Task: estimate the r2SCAN result for Al<sub>3</sub>As<sub>2</sub>Sb [I-4m2] (+2% equibiaxial strain in (001), other strain components zero).
Answer: lowest optical phonon frequency at Γ (imaginary shown as negative) 81.36 cm-1, mean clamped-ion dielectric constant 9.256 and n<sub>avg</sub> (long-wavelength limit, mean over directions) 3.042

Task: estimate the optB88-vdW result for C<sub>2</sub>HfTa [P4/mmm].
Answer: electronic DOS in a window of about ±0.2 eV centered on the Fermi energy 0.268 states/eV per atom, mean Fermi velocity ⟨v<sub>F</sub>⟩ 8.052 10⁵ m/s, Hill-averaged shear modulus G<sub>H</sub> 209.7 GPa, polycrystalline Young's modulus (Hill) 503.8 GPa, elastic stiffness c11 548.4 GPa and elastic stiffness c12 175.3 GPa
Experiment gives C2HfTa (alloy, Fm-3m) a Young's modulus of 549 GPa (95.7% dense).

Q: What does PBE give for In5Ga3N8 [P-4]?
A: The volume per atom is 14 A^3/atom.

Q: What does rev-vdW-DF2 give for an atomically thin sheet of HfMoS<sub>4</sub> (biaxial strain ε<sub>∥</sub> = +1.5%)?
A: The vacuum work function is 6.4 eV.

Task: estimate the PBEsol result for Mg2LaTaO6 [R-3] (-2% biaxial strain in the (0001) plane).
Answer: lattice strain perpendicular to the (0001) planes 1.479 %

Task: estimate the LDA result for CuNa<sub>3</sub>O<sub>3</sub> [P4<sub>2</sub>/mnm] (+1.5% equibiaxial strain in (110), other strain components zero).
Answer: theoretical energy gap 1.1 eV

Q: What does MACE-MPA-0 (machine-learned potential) give for GdLuO<sub>3</sub> [P3m1]?
A: The Hill-averaged shear modulus G<sub>H</sub> is 36.67 GPa, the polycrystalline Young's modulus (Hill) is 101.8 GPa, the elastic stiffness c11 is 251.4 GPa, the elastic stiffness c12 is 154.4 GPa, the elastic stiffness c13 is 101.6 GPa and the elastic stiffness c33 is 187.1 GPa.

Task: estimate the PW91 result for Rh.
Answer: electronic DOS in a window of about ±0.2 eV centered on the Fermi energy 1.384 states/eV per atom and mean Fermi velocity ⟨v<sub>F</sub>⟩ 5.836 10⁵ m/s